Calculated properties

Sr2HfZrO6 (space group I4/m) by SevenNet-0 (machine-learned potential) -> enthalpy of formation -3.3 eV/atom
SrBi₂O₄, two-dimensional structure by PBEsol (remark: doubtful: it includes the strain energy of another functional's geometry) -> enthalpy of formation -1.7 eV/atom
YTaO4 (space group P21) by LAK (remark: doubtful: it includes the strain energy of another functional's geometry) -> enthalpy of formation -3.5 eV/atom [lab value: YTaO4 (M' monoclinic, P2/c): formation enthalpy -2067 kJ/mol, or -3.571 eV/atom (powder, 298 K, oxide melt solution calorimetry with literature oxide enthalpies)]
monoclinic Co₂CuAuIn₃Al₃ (space group Pm) by LAK (remark: doubtful: it includes the strain energy of another functional's geometry) -> enthalpy of formation 0.0 eV/atom
LaCuSbO (space group P4/nmm) by PBE -> enthalpy of formation -1.7 eV/atom
Hf3ZrS8 (space group P-3m1) by revPBE (remark: doubtful: it includes the strain energy of another functional's geometry) -> enthalpy of formation -1.5 eV/atom
monoclinic W₂HfMoS₄Se₄ (space group Pm) by r²SCAN+D3(BJ) -> enthalpy of formation -0.9 eV/atom
monoclinic ordered IrNiGe₀.₇₅Si₁.₂₅ (space group Pm) by PBEsol -> enthalpy of formation -0.5 eV/atom
delta′-NbN (space group P6₃/mmc) by MACE-MPA-0 (machine-learned potential) -> enthalpy of formation -1.1 eV/atom [lab value: NbN (phase not stated): formation enthalpy -59 kcal/mol, or -1.28 eV/atom (298 K)]
cubic ordered Tl₃Ta₀.₅Nb₀.₅Se₄ (space group P-43m) by PBE -> enthalpy of formation -0.6 eV/atom
orthorhombic ordered GaP₀.₂₅As₀.₅Sb₀.₂₅ (space group Pmm2) by r2SCAN (remark: doubtful: it includes the strain energy of another functional's geometry) -> enthalpy of formation -0.4 eV/atom
rhombohedral ordered Sc₀.₅Al₀.₅N (space group R-3m) by PBEsol -> enthalpy of formation -1.7 eV/atom
monoclinic MoReSe₄ (space group Cm), two-dimensional structure, 1 layer by LDA (remark: doubtful: it includes the strain energy of another functional's geometry) -> enthalpy of formation -0.4 eV/atom
tetragonal PbCaZrTiO₆ (space group I-4) by PBE -> enthalpy of formation -2.8 eV/atom
RbGeCl3 (space group P21/m) by PET-OMat-S (machine-learned potential) -> enthalpy of formation -1.5 eV/atom
monoclinic Nb₃SbO₁₀ (space group Cm) by r2SCAN (remark: doubtful: it includes the strain energy of another functional's geometry) -> enthalpy of formation -2.5 eV/atom